First-principles data

revPBE predicts that Ta<sub>2</sub>AlC MAX phase in P6<sub>3</sub>/mmc has a volume of 14.6 A^3/atom.
optB88-vdW predicts that Heusler Ru2MnSi in Fm-3m has a volume of 12.9 A^3/atom.
In experiments on BaF2 (Fm-3m), the volume is 19.86 Å³/atom (diffraction). revTPSS predicts that cubic BaF2 in Fm-3m has a volume of 19.9 A^3/atom.
Experiment gives Cr5Si3 (I4/mcm) a volume of 12.18 Å³/atom (diffraction). PBE0 predicts that D8m Cr<sub>5</sub>Si<sub>3</sub> has a volume of 13.5 A^3/atom.
In the lab, Ca2Mg5Si8O22(OH)2 (C2/m) shows a volume of 11.04 Å³/atom (diffraction). DFT (r2SCAN) predicts that tremolite Ca<sub>2</sub>Mg<sub>5</sub>Si<sub>8</sub>O<sub>22</sub>(OH)<sub>2</sub> has a volume of 11.1 A^3/atom.
As measured, Cr2O3 (R-3c) has a volume of 9.62 Å³/atom (diffraction). vdW-DF3-opt2 gives Cr2O3 in R-3c a volume of 9.5 A^3/atom.
In experiments on Cs3Sb2Cl9 (P321), the volume is 33.68 Å³/atom (diffraction). PBE+D3 predicts that α-cesium antimony chloride in P321 has a volume of 33.3 A^3/atom.
In experiments on TbMnO3 (Pnma), the volume is 11.43 Å³/atom (diffraction). RPBE predicts that orthorhombic terbium manganite has a volume of 12.0 A^3/atom.
Experiment gives CaC2 (P-1) a volume of 16.32 Å³/atom (diffraction). HSEsol predicts that CaC<sub>2</sub> (calcium acetylide) in I4/mmm has a volume of 15.5 A^3/atom.
Experimentally, CuSe (P63/mmc) has a volume of 19.31 Å³/atom (diffraction). vdW-DF2 gives hexagonal copper monoselenide a volume of 22.9 A^3/atom.
Experimentally, HfRh (Pm-3m) has a volume of 16.80 Å³/atom (diffraction). DFT-PBEsol gives HfRh in Pm-3m a volume of 16.9 A^3/atom.
Experimentally, KIn(TeO3)2 (Pnma) has a volume of 16.01 Å³/atom (298 K, diffraction). optB88-vdW predicts that KIn(TeO<sub>3</sub>)<sub>2</sub> in Pnma has a volume of 16.1 A^3/atom.
In experiments on Cs2HgSn3S8 (P212121), the volume is 30.25 Å³/atom (293 K, diffraction). r2SCAN+D4 gives Cs2HgSn3S8 in P212121 a volume of 30.9 A^3/atom.
In the lab, OsO2 (P42/mnm) shows a volume of 10.75 Å³/atom (diffraction). DFT (r2SCAN) gives OsO<sub>2</sub> (osmium dioxide) in P4<sub>2</sub>/mnm a volume of 10.6 A^3/atom.
Measurements on PbAlO(BO3) (Pnma) find a volume of 11.33 Å³/atom (diffraction). optB88-vdW gives mullite-type PbAlO(BO<sub>3</sub>) a volume of 11.7 A^3/atom.
Experiment gives RbAuI3 (C2/m) a volume of 40.85 Å³/atom (295 K, diffraction). DFT (r2SCAN) gives RbAuI3 in C2/m a volume of 42.1 A^3/atom.
Experiment gives Dy2O3 (Ia-3) a volume of 15.01 Å³/atom (diffraction). PBE0 predicts that Dy<sub>2</sub>O<sub>3</sub> (dysprosium(III) oxide) in Ia-3 has a volume of 14.9 A^3/atom.
SCAN predicts that LaPt in Cmcm has a volume of 24.9 A^3/atom.
Experiment gives CrSi2 (P6222) a volume of 12.02 Å³/atom (diffraction). r2SCAN+rVV10 predicts that C40 CrSi2 in P6222 has a volume of 11.5 A^3/atom.
Measurements on La4FeSb2Se10 (Pbcm) find a volume of 25.19 Å³/atom (293 K, diffraction). HSEsol gives La<sub>4</sub>FeSb<sub>2</sub>Se<sub>10</sub> in Pbcm a volume of 24.6 A^3/atom.
In experiments on Tl2TeI6 (P21/c), the volume is 40.12 Å³/atom (diffraction). r2SCANh gives Tl2TeI6 in P21/c a volume of 42.4 A^3/atom.
Experimentally, MgFe2O4 (P4122) has a volume of 9.98 Å³/atom (diffraction). DFT (r2SCAN) predicts that inverse spinel magnesium ferrite in Imma has a volume of 10.3 A^3/atom.
In experiments on CuFeSe2 (P-42c), the volume is 21.12 Å³/atom (diffraction). r2SCAN+D4 gives CuFeSe<sub>2</sub> (copper iron selenide) in P-42m a volume of 20.9 A^3/atom.
In experiments on Mn2O3 (Pbca), the volume is 10.43 Å³/atom (diffraction). BEEF-vdW predicts that Mn2O3 in Pbca has a volume of 10.8 A^3/atom.